crystal & space group & system & method & remark & result & measured \\
\hline
Si(O)–O–Si dimer capped with H$_{3}$CO on the left and H on the right (+1% strain) & - & - & VASP (PBE, initial state) & - & shift of the oxygen 1s core level -0.29 eV; left-atom Si 2p core level shift 0.85 eV; Si 2p core-level shift of the right atom 0.42 eV & - \\
hafnium disilicide (HfSi$_{2}$) & Fddd, no. 70 & (3 1 1) surface & r2SCAN & - & workfunction 4.1 eV & HfSi2 (Cmcm): work function 4.51 eV (298 K) \\
PaBaO$_{3}$ & Pm-3m, no. 221 & - & HSE06 & - & calculated electronic band gap 1.5 eV & - \\
Tl displaced from its lattice site in GaAs at −1.72% strain & - & - & PBEsol Born-Oppenheimer dynamics with relativistic knock-on kinematics & - & threshold electron energy for displacement 528 keV & - \\
MgCs$_{2}$Br$_{4}$ & I4/mmm, no. 139 & - & r2SCAN+rVV10 & - & self-trapping energy for holes 0.69 eV; depth of the in-gap state of the self-trapped hole 2.09 eV; energy barrier for small-polaron hopping of holes 0.23 eV & - \\
SrGaSiH & P3m1 & face: (0 0 1) & a learned potential, on slabs that it relaxed and DFT didn't & - & ⟨γ⟩_Wulff (MLIP-relaxed slabs, not DFT-relaxed) 0.98 J/m2; surface area share of the dominant form in the equilibrium morphology (slabs relaxed by ML potential, not DFT) 25 %; flatness of the Wulff polyhedron based on surface slabs relaxed only with a machine-learned force field 1.19; Wulff shape elongation (MLIP-relaxed slabs, no DFT relaxation) 1; sphericity Ψ of the Wulff construction from slabs optimized with a machine-learned interatomic potential and not with DFT 0.94; area fraction of {001} facets in the Wulff shape (MLIP-relaxed slabs, no DFT relaxation) 25 % & - \\
beryllium silicate (Be$_{2}$SiO$_{4}$) & I-4, no. 82 & - & r2SCAN & - & formation energy per atom -2.9 eV per atom & Be2SiO4 (R-3): formation enthalpy -2149.3 kJ/mol (298.15 K) \\
Pd$_{13}$Zr$_{7}$ & P4/mmm, no. 123 & H interstitial (H$_{\mathrm{i}}$) & r2SCAN & - & E$_{b}$ of one added H atom 0.14 eV; relaxation volume of one H interstitial 2.1 Å³; M$_{tot}$(host cell + one H atom) − M$_{tot}$(host cell) 0.00 Bohr magnetons & - \\
Li5O2Cl & Imm2 & - & r2SCAN & - & formation energy per atom -1.9 eV per atom & - \\
IrRa$_{2}$ & Fm-3m, no. 225 & (1 1 0) surface & r2SCAN+rVV10 & - & E$_{surf}$ 0.6 J/m2 & - \\
CuPb$_{2}$I$_{5}$ & P3m1, no. 156 & - & HSE06 & - & calculated E$_{g}$^dir 2.00 eV & - \\
TiN on a seven-monolayer aluminum nitride film on GaN strained by −1%, with indium in channel plane 3 & - & - & our DFT code (PBE) & planes in order from the GaN & sheet carrier density 13.5 10¹²/cm²; mean height of the potential barrier 1.87 eV; smallest out-of-plane buckling of a nitride atomic layer 0.59 Å; depth of the confined electron gas 5.95 Å; intersubband energy separation ΔE 1.01 eV & - \\
CuGaCl4 & P-42c & - & r2SCAN & - & volume per atom 25 Å³ per atom & volume 24.90 Å³/atom (288 K, diffraction) \\
Al$_{6}$AcBa & Pmm2, no. 25 & - & r2SCAN & - & mass density 4.33 g cm⁻³; signed distance to the hull of all other phases (positive above) 8 meV atom⁻¹; cohesion energy 3.73 eV per atom; DOS at the Fermi level 0.39 per eV per atom & - \\
CaPtAl4Si2 & P-3m1 & (0001) surface, another cut & r2SCAN & - & E$_{surf}$ 1.2 J/m2 & - \\
lithium permanganate (LiMnO$_{4}$) & Cmcm, no. 63 & - & r2SCAN+rVV10 & - & magnetic moment 0.0 μ_B/atom & - \\
Na$_{2}$GeTeO$_{6}$ & R3, no. 146 & - & r2SCAN & - & magnetic moment 0.0 μ_B/atom & - \\
Mg$_{2}$LiF$_{5}$ & Pmn2$_{1}$, no. 31 & - & a learned potential, on slabs that it relaxed and DFT didn't & - & ⟨γ⟩_Wulff (MLIP-relaxed slabs, not DFT-relaxed) 0.65 J/m2; surface area share of the dominant form in the equilibrium morphology (slabs relaxed by ML potential, not DFT) 47 %; flatness of the Wulff polyhedron based on surface slabs relaxed only with a machine-learned force field 2.23; Wulff shape elongation (MLIP-relaxed slabs, no DFT relaxation) 1.04; sphericity Ψ of the Wulff construction from slabs optimized with a machine-learned interatomic potential and not with DFT 0.83 & - \\
Heusler GaZrNi$_{2}$ & Fm-3m, no. 225 & - & r2SCAN & - & volume per atom 14 Å³ per atom & volume 14.21 Å³/atom (diffraction) \\
Cs2Cd2O3 & C2/m & - & HSE06 & - & calculated electronic band gap 2.4 eV & - \\
UPt3 & I4/mmm & - & r2SCAN & - & magnetic moment 0.4 μ_B/atom & - \\
perovskite cesium calcium fluoride & - & - & r2SCAN & - & mass density 4.14 g cm⁻³; signed distance to the hull of all other phases (positive above) -22 meV atom⁻¹; cohesion energy 4.82 eV per atom & - \\
hexagonal GaInO$_{3}$ & - & - & r2SCAN & - & formation energy per atom -2.0 eV per atom & - \\
Th2NiCu & Fm-3m & - & r2SCAN & - & mass density 11.13 g cm⁻³; signed distance to the hull of all other phases (positive above) 172 meV atom⁻¹; cohesion energy 5.21 eV per atom; DOS at the Fermi level 1.01 per eV per atom & - \\
titanium(II) sulfide (TiS) & P-6m2, no. 187 & (20-21) surface & r2SCAN & - & E$_{surf}$ 1.7 J/m2 & - \\
Ga$_{2}$SrB$_{2}$O$_{7}$ & Cmcm, no. 63 & - & r2SCAN & - & volume per atom 12 Å³ per atom & volume 11.67 Å³/atom (diffraction) \\
FeLaGe$_{3}$ & I4mm, no. 107 & - & PBE & - & magnetic moment 0.0 μ_B/atom & - \\
Sc$_{2}$BaSe$_{4}$ & Pnma, no. 62 & - & the study of doping limits (r2SCAN+rVV10, against HSE06's band edges) & - & p-type dopability limit above the valence band edge -0.64 eV; depth of the n-type pinning level below the bottom of the conduction band -0.69 eV & - \\
350 °C-annealed AlSb with a GaSb content of 10% and germanium doping of 10^19.33 cm⁻³ (growth conditions: 700 °C, anion share 0, 10^−3 bar hydrogen) & - & - & VASP (PBEsol with hybrid band edges) & - & acceptor binding energy 0.0290 eV; log10 of the solubility limit in cm⁻³ 19.76 & - \\
ScBa$_{2}$LiSi$_{2}$ & P-4m2, no. 115 & (0 0 1) surface & r2SCAN+rVV10 & - & workfunction 1.9 eV & - \\
InP with 2×10¹³ cm⁻³ Mg at +0.5% strain & - & - & effective-mass theory with HSE06 parameters and dopant level & - & dopant binding energy E$_{B}$ 31.7 meV; rms radius r$_{rms}$ 3.12 nm & - \\
LaRh2Ga2 & P4/nmm & - & r2SCAN & - & calculated electronic band gap 0.0 eV & - \\